DFT results

According to HSE12s, monoclinic RbTlCuAuI₄ (C2) (-0.5% [100] uniaxial strain) has a V/N of 42.1 A^3/atom. In experiments on unstrained CoPt3 (Pm-3m), the volume is 14.06 Å³/atom (diffraction). According to PET-OMat-S (machine-learned potential), monoclinic CoPt₃ (C2/m) (biaxially strained by +3.6% in the (001) plane) has a V/N of 15.1 A^3/atom. According to r2SCAN+D4, orthorhombic InAlPSb (Pmm2) has a V/N of 27.0 A^3/atom. According to r2SCAN, rhombohedral Cs₂Rb₂BeAsP (R3m) (biaxially strained by +2.25% in the (0001) plane) has a V/N of 41.4 A^3/atom. When NbNi3 (Pmmn) is measured, the volume is 12.44 Å³/atom (diffraction). At the r2SCAN+SOC level, D0a NbNi₃ shows a V/N of 12.0 A^3/atom. According to r2SCAN+SOC, TiNb2Al9 (Fmmm) (at 10 GPa) has a V/N of 14.7 A^3/atom. At the PET-MAD-S 1.6 (machine-learned potential) level, rhombohedral Al₂S₃ (dialuminum trisulfide) (R3̄c) (external pressure of 4 GPa) shows a V/N of 16.7 A^3/atom. According to PBEsol, orthorhombic GaAlAsSb (Pmc2₁) (biaxially strained by -0.5% in the (100) plane) has a V/N of 25.5 A^3/atom. At the PET-OMAD-S (machine-learned potential) level, tetragonal ZnPtPd₂ (P4/mmm) shows a V/N of 14.3 A^3/atom. At the HSE06 level, rhombohedral MgHgZn₂S₄ (R3m) shows a V/N of 22.1 A^3/atom. At the PET-OMAD-S (machine-learned potential) level, Ta3NbRh4In2 (Amm2) (+1.6% biaxial strain in the (010) plane) shows a V/N of 16.9 A^3/atom. In experiments on unstrained GeS2 (I-42d), the volume is 22.88 Å³/atom (diffraction). At the r2SCAN level, tetragonal GeS₂ (germanium disulphide) (I4̄2d) (biaxially strained by +1.2% in the (110) plane) shows a V/N of 24.5 A^3/atom. According to PET-OMat-S (machine-learned potential), cubic MnFeGa₂ (Fm3̄m) has a V/N of 12.8 A^3/atom. According to r2SCAN+D3(BJ), LuCuO2 (P63/mmc) has a V/N of 14.3 A^3/atom. According to HSE06, triclinic Lu₃CuO₆ (P1̄) has a V/N of 12.3 A^3/atom. At the r2SCAN level, tetragonal Ag₂GaAlSe₄ (I4̄2m) shows a V/N of 24.7 A^3/atom. At the PBEsol level, Li2InAlSe4 (I-4) shows a V/N of 24.3 A^3/atom. According to SevenNet-l3i5+D3(BJ) (machine-learned potential), rhombohedral SrSn₂N₂ (R3̄m) (remark: doubtful: it relaxed to a cell whose proportions differ from the given one's by over 8%) has a V/N of 17.7 A^3/atom. According to r2SCAN+SOC, rhombohedral Na₂PbSnCl₆ (R3) has a V/N of 28.9 A^3/atom. According to r2SCAN, tetragonal FrRbK₂OCl₂ (I4mm) has a V/N of 32.8 A^3/atom. At the rSCAN level, cubic PdCuSc₂ (Fm3̄m) shows a V/N of 17.5 A^3/atom. According to GFN1-xTB (tight binding), B4N2AsP (Pm) has a V/N of 9.2 A^3/atom. According to r2SCAN+D3(BJ), SOCl2 (P21/m) has a V/N of 24.3 A^3/atom. Measurements on unstrained FePt3 (Pm-3m) find a volume of 14.42 Å³/atom (diffraction). At the r2SCAN level, L12 FePt₃ (Pm3̄m) (-1.5% [110] uniaxial strain) (remark: not the ground state) shows a V/N of 14.6 A^3/atom. According to OFR2, SrRuZnH6 (R3m) has a V/N of 10.6 A^3/atom. According to PET-OMat-S (machine-learned potential), HfZrTi2Ta4Ge4 (Amm2) (at 8 GPa) has a V/N of 17.1 A^3/atom. At the r2SCAN0 level, tetragonal CuZnHgBS₄ (I4̄) shows a V/N of 17.8 A^3/atom. According to PET-OMat-S (machine-learned potential), V4FeW3 (Im-3m) has a V/N of 14.0 A^3/atom. According to PBEsol, triclinic Cd₂MgZn₃Te₆ (P1) has a V/N of 30.8 A^3/atom. According to SevenNet-0 (machine-learned potential), monoclinic Sr₂Sc₃InO₈ (Cm) (biaxially strained by +0.75% in the (100) plane) has a V/N of 13.3 A^3/atom. At the LDA level, cubic ZrIrCoAl (F4̄3m) shows a V/N of 14.4 A^3/atom. At the PBEsol level, orthorhombic VGa (Cmcm) shows a V/N of 13.7 A^3/atom.